Simulation summary

Crystal & Space group & System & Functional & Remark & Theoretical largest energy gap near the Fermi level [eV] & Theoretical HOMO-LUMO energy gap ΔE$_{HL}$ [eV] & observed \\
\hline
potassium chloride & Immm & under -1% of biaxial strain in the (110) plane & PBE0 & - & 7.407 & 7.407 & unstrained KCl (NaCl structure, Fm-3m): band gap 8.48 eV \\
ordered BeZn$_{0.5}$Cd$_{1.5}$Te$_{3}$ & P1 & neutral Zn-on-Cd antisite defect (site 1 of 3), 36-atom cell & HSE06@PBE & - & 2.284 & 2.284 & - \\
ordered AlP$_{0.5}$As$_{0.5}$ & R3m & Bi at the As position, 1 in 13 & DFT (PBE) & - & 1.215 & 1.215 & - \\
TiSn2S6 & P-3m1 & neutral S-on-Sn antisite, 36-atom cell & HSE03 & doubtful: the cells may differ in a second way, such as a distortion that only some of them made, so their differences needn't come from the stated change & 1.068 & 1.068 & - \\
CrGaO$_{3}$ & R3c & Ge at the Ga position, 25% Ge & DFT-LDA & - & 1.177 & 0.000 & - \\
AlGa$_{2}$In$_{3}$P$_{6}$ & P31m & Si at the In position, 1 in 9 & DFT (r2SCAN) & - & 1.496 & 0.000 & - \\
elpasolite (dipotassium sodium hexafluoroaluminate) & - & neutral K vacancy defect, 40-atom cell & PBE+D3 & - & 7.393 & 0.000 & - \\
Ba$_{2}$O$_{6}$SnZr & Fm$\bar{3}$m & - & DFT (PBEsol) & - & 3.711 & 3.711 & BaZr0.5Sn0.5O3 (alloy, Pm-3m): band gap 4.2 eV (UV-vis diffuse reflectance at room temperature) \\